Calculated properties

| crystal | symmetry | observed | theory | remark | result |
|---|---|---|---|---|---|
| monoclinic Zn2MnI6 | C2/m, No. 12 | - | r2SCAN+U+rVV10 | - | hole density-of-states effective mass 2.2 m_0; N_V (300 K) 8e+19 per cm³; energy separation to the next valence band of the same spin 0.74 eV |
| monoclinic Tl2AgUSe4 | P2/m, No. 10 | - | r2SCAN+rVV10 | - | n-type DOS effective mass 5.3 m_0; effective density of states for electrons at T = 300 K 3e+20 per cm³; spacing of the two lowest conduction bands in the spin channel of the CBM 0.10 eV; hole effective mass m_p* 0.45 m_0; hole density-of-states effective mass 0.65 m_0; N_V (300 K) 1.3e+19 per cm³ |
| monoclinic Bi3ZrNbO9 | P21, No. 4 | - | r2SCAN shifted to the HSE06 gap + spin-orbit coupling | - | refractive index at 589 nm approximately along c* 2.39; b-axis refractive index at 589 nm 2.42; real part of the refractive index at 589 nm with the electric field 3° off the a axis 2.45 |
| monoclinic SnH4 (stannane) | C2/c, No. 15 | - | r2SCAN+rVV10 | - | n-type DOS effective mass 1.5 m_0; effective density of states for electrons at T = 300 K 4.5e+19 per cm³; energy difference between the first and second conduction bands 0.10 eV; hole effective mass m_p* 1.5 m_0; hole density-of-states effective mass 5.3 m_0; N_V (300 K) 3.1e+20 per cm³ |
| monoclinic La4CoGe | C2/c, No. 15 | - | DFT (r2SCAN) | - | V/N 29.5 Å³ per atom |
| Cr2O5 | Pmmn | - | hybrid DFT (HSE06) | - | calculated VBM–CBM gap 2.99 eV |
| triclinic Pd4Pt7In | P-1, No. 2 | - | DFT (r2SCAN) | - | saturation magnetic polarisation J_s 0.17 T; P(E_F) -21 % |
| tetragonal Ni5S4 | I-42m, No. 121 | - | DFT (r2SCAN) | - | net spin moment 0.13 Bohr magnetons per atom |
| CoGe4 | P3121 | - | DFT (r2SCAN) | - | 3d-projected local density of states at the Fermi level per eV per cobalt atom 0.36; 4s-projected local density of states at the Fermi level per eV per germanium atom 0.050; 4p-projected local density of states at the Fermi level per eV per germanium atom 0.12 |
| hexagonal Mn4ZnC2As | P-6m2, No. 187 | - | DFT (r2SCAN) | - | Bader partial charge averaged over Mn sites 0.90 e; Bader partial charge averaged over Zn sites -0.19 e; Bader partial charge averaged over C sites -1.39 e; Bader partial charge averaged over As sites -0.62 e |
| orthorhombic PbSbO2I | Cmcm, No. 63 | PbSbO2I (alloy, I4/mmm): band gap = 2.48 eV (UV/Vis diffuse reflectance) | DFT (r2SCAN) | - | calculated smallest direct gap 2.33 eV; calculated E_g^SOC 1.91 eV |
| rhombohedral ordered Mg2Ge0.5Si0.5 | R-3m, No. 166 | - | r2SCAN shifted to the HSE06 gap | - | static refractive index n(0) 3.59; electronic part of the relative permittivity (ε_el) 12.9; index of refraction at 589 nm 4.59; double refraction at long wavelengths 0.003; optical anisotropy Δn (589 nm) 0.003; absorption threshold for vertical transitions at α = 1 μm⁻¹ 2.20 eV |
| tetragonal TiNi5Al4 | P4/mmm, No. 123 | - | DFT (r2SCAN) | - | formation energy from the elements -0.61 eV/atom |
| cubic cerium(III) oxide | - | - | r2SCAN+U | - | fully spin-polarised energy range at the top of the valence band 3.09 eV; conduction band edge splitting ΔE_c between spin channels 0.21 eV |
| NaNdO2 | I41/amd | - | DFT (r2SCAN) | - | ratio of bulk modulus to shear modulus 2.02; compressional wave velocity 5.37 km s⁻¹; transverse sound velocity 2.93 km s⁻¹; average sound velocity 3.27 km s⁻¹; Debye temperature (Θ_D) 391 K; amorphous limit of the lattice thermal conductivity 1.0 W/(m·K) |
| tetragonal Bi2PuO4Cl | P4/mmm, No. 123 | - | DFT (r2SCAN) | - | saturation magnetic polarisation J_s 0.40 T; P(E_F) 82 % |
| monoclinic Fe2RhPt2 | C2/m, No. 12 | - | DFT (r2SCAN) | - | modulus of rigidity (G) 72.0 GPa; Young's modulus 195 GPa; ν 0.35; mass density 14.3 g/cm³; bulk modulus 222 GPa; universal anisotropy index (5G_V/G_R + K_V/K_R − 6) 2.0 |
| La2PdCu3 | Pmm2 | - | DFT (r2SCAN) | - | wavelength at the reflectance minimum 580 nm; reflectivity at the dip 43 % |
| BaIn2O4 | Pnma | - | r2SCAN shifted to the HSE06 gap | - | static refractive index n(0) 2.03; electronic part of the relative permittivity (ε_el) 4.10; index of refraction at 589 nm 2.08; double refraction at long wavelengths 0.043; optical anisotropy Δn (589 nm) 0.045; V_d 27 |
| Ca5SnSe6 | C2/m | - | r2SCAN+rVV10 | - | formation energy from the elements -2.00 eV/atom |
| monoclinic C12H12CdCl2N2 | C2/c, No. 15 | - | r2SCAN+rVV10 | - | 44 component of the elastic stiffness tensor in Voigt notation 3.1 GPa; 55 component of the elastic stiffness tensor in Voigt notation 12.3 GPa; 66 component of the elastic stiffness tensor in Voigt notation 3.9 GPa; 15 component of the elastic stiffness tensor in Voigt notation 7.0 GPa; 25 component of the elastic stiffness tensor in Voigt notation -1.0 GPa; 35 component of the elastic stiffness tensor in Voigt notation 0.7 GPa |
| tetragonal CaCrCoP2 | I-4m2, No. 119 | - | DFT (r2SCAN) | metallic, and in good metals electrons carry most of the heat | ratio of bulk modulus to shear modulus 1.39; compressional wave velocity 5.37 km s⁻¹; transverse sound velocity 3.26 km s⁻¹; average sound velocity 3.60 km s⁻¹; Debye temperature (Θ_D) 426 K; amorphous limit of the lattice thermal conductivity 1.0 W/(m·K) |
| tetragonal SrRh2Sb2 | I4/mmm, No. 139 | - | DFT (r2SCAN) | - | ρλ along the worst axis 17.3 ×10⁻¹⁶ Ω m²; current spin polarization 32 % |
| MnSbO4 | Cmmm | - | r2SCAN+U | - | modulus of the antimony nuclear quadrupole coupling e²Qq/h 96.8 MHz; highest Sb NQR frequency 28.7 MHz |